According to PET-OMat-S (machine-learned potential), NiCuF6 (space group R-3) has a G_VRH of 35.47 GPa, a Hill Young's modulus E_H of 81.92 GPa, a second-order elastic constant C11 of 75.31 GPa, a second-order elastic constant C12 of -4.83 GPa, a second-order elastic constant C13 of 35.81 GPa and a second-order elastic constant C33 of 110.8 GPa. At the DFT-r2SCAN level, a neutral Zn-on-Mg antisite defect (Zn_Mg) (site 2 of 2) in Zn4Mg2S5Se (space group Cm, monoclinic) (pure-element reservoirs, 36-atom supercell) shows an E_form of 1.4 eV. At the DD-r²SCANH level, a neutral Cd self-interstitial (Cd_i) in ordered Cd0.2Zn0.8S (space group Cm, monoclinic) (periodic cell with 30 atoms) (remark: doubtful) shows a computed widest gap in the density of states around E_F of 1.859 eV. In experiments on Cd0.2Zn0.8S (alloy, F-43m), the band gap is 3.25 eV (film, 190 nm, optical absorption). According to DFT-r2SCAN, CoSrO2Br (space group Cmcm, orthorhombic) has a D(E) averaged from about 0.4 eV below to about 0.4 eV above E_F of 0.111 states/eV per atom, a spin polarization near E_F of -99.99 % and a largest local spin magnetic moment μ_spin of 1.706 Bohr magnetons. At the DFT-HSE06 level, GaMnInF6(11-20) (space group P312, trigonal) (8.1-Å-thick slab) shows a largest local spin magnetic moment μ_spin of 4.459 Bohr magnetons. According to DFT-r2SCAN, the neutral B interstitial (B_i) in AgBa6N (space group R-3, rhombohedral) (periodic cell with 32 atoms) has a D(E) averaged from about 0.4 eV below to about 0.4 eV above E_F of 1.049 states/eV per atom. According to DFT-r2SCAN, a Sn-for-Al substitution (Sn_Al) (site 1 of 3) in Al9Pd13 (space group P-3m1, trigonal) (site fraction 1/18) (remark: doubtful) has a substitution energy E_sub of 0.9 eV. According to DFT-r2SCAN, Al4Pt2WTi (space group Pmm2, orthorhombic) has a D(E) averaged from about 0.4 eV below to about 0.4 eV above E_F of 0.494 states/eV per atom. At the DFT-PBEsol level, a Ge-for-Ga substitution (Ge_Ga) in GaCa3O (space group Pm-3m, cubic) (site fraction 1/8) (remark: doubtful) shows a substitution energy E_sub of -0.9 eV. At the HSEsol level, the (110) surface of ZrTi2C3 (space group I4/mmm) (8.9 Å film) shows a D(E) averaged from about 0.2 eV below to about 0.2 eV above E_F of 0.121 states/eV per atom. At the r²SCAN+SOC level, Sc2PBi(11-20) (space group R-3m, rhombohedral) (7.6-Å-thick slab) shows a WF of 4.0 eV. At the DD-PBE0 level, ordered Sc0.625In0.25Al0.125N (space group P2/m, monoclinic) shows a computed widest gap in the density of states around E_F of 2.098 eV and a computed HOMO-LUMO energy gap ΔE_HL of 2.098 eV.